With DD-r2SCANH with spin-orbit coupling, we obtain for monoclinic Rb2Cd2TeO6 (C2/m, monoclinic) a calculated E_gap of 4.86 eV. With DFT-PBEsol, we obtain for β-ditantalum nitride (wavelength: 633, thickness: 10) a smallest eigenvalue of the plasma frequency tensor of 3.36 eV, a reflectance R at λ = 633 nm of 54 %, a LSPR quality factor −ε′/ε″ (λ = 633 nm) of 0.00, a CIE L* of 78, an a* value of 0.00 and a b* of 3. With DFT-PBEsol, we obtain for cubic TcPoS (F-43m, cubic) a resistivity anisotropy ρ_max/ρ_min of 1.00, a minimum eigenvalue of the electron-phonon resistivity tensor ρ_e-ph at 300 K of 27.89 μΩ cm and an electrical resistivity of a square nanowire 8 nm wide at 300 K of 120.3 μΩ cm. Calculations on epsilon-iron carbide with DFT (r2SCAN) yield a V/N of 10.2 Å3/atom. As measured, Fe3C (Pnma) has a volume of 9.67 Å³/atom (140 K, diffraction). Calculations on rhombohedral strontium subnitride (Sr2N) (R-3m, rhombohedral) with DFT-PBEsol yield a mass per unit volume of 3.62 g/cc and a density of states at the Fermi level of 0.33 per eV per atom. In the lab, it shows a density of 3.547 g/cm³ (X-ray). Calculations on tetragonal NH4ICl2 (P-421m, tetragonal) with hybrid DFT (HSE06) yield a calculated smallest valence-to-conduction band separation at the same k-point of 3.31 eV. With DFT (r2SCAN), we obtain for tetragonal Sr2Ag3Ge5 (P-4m2, tetragonal) a magnetic moment of 0.00 Bohr magnetons per atom. Calculations on orthorhombic zinc metaborate (ZnB2O4) (Ibam, orthorhombic) with r2SCAN+rVV10 yield a mass per unit volume of 3.56 g/cc, an energy above the convex hull of competing phases of 101 meV atom⁻¹ and a cohesion energy of 5.96 eV per atom. In experiments on ZnB2O4 (phase not stated), the density is 4.2 g/cm³ (single crystal). With PET-OMat, quasi-harmonic to first order (on a structure that the potential relaxed and DFT didn't), we obtain for rhombohedral Al3VO7 (R3m, rhombohedral) a direction-averaged linear CTE at 300 K (MLIP) of 1.4 ppm/°C, a mean linear thermal expansion coefficient from 300 to 1000 K predicted by a machine-learning potential of 3.0 ppm/°C, an average Grüneisen parameter at 300 K from a machine-learning potential of 0.25, an α_a(300 K) from a machine-learned interatomic potential of 1.0 ppm/°C, an α_b (300 K, MLIP) of 1.0 ppm/°C and a linear thermal expansion coefficient α_c at 300 K calculated with a machine learning interatomic potential of 2.2 ppm/°C. With hybrid DFT (HSE06), we obtain for triclinic Tl3AsTe3 (P1, triclinic) a calculated smallest valence-to-conduction band separation at the same k-point of 1.03 eV. With r2SCAN+rVV10, we obtain for orthorhombic TiW2NiB3 (Cmc21, orthorhombic) an E_f of -0.65 eV per atom. Calculations on Ca2BN2Cl (R-3m) (gap: own, wavelength: 589, thickness: 500) with r2SCAN with independent particles and r2SCAN's gap, at 589 nm yield a refractive index at 589 nm (for photon energies below the direct gap) of 1.95 and a double refraction at 589 nm (if that is longer than the direct-gap wavelength) of 0.188.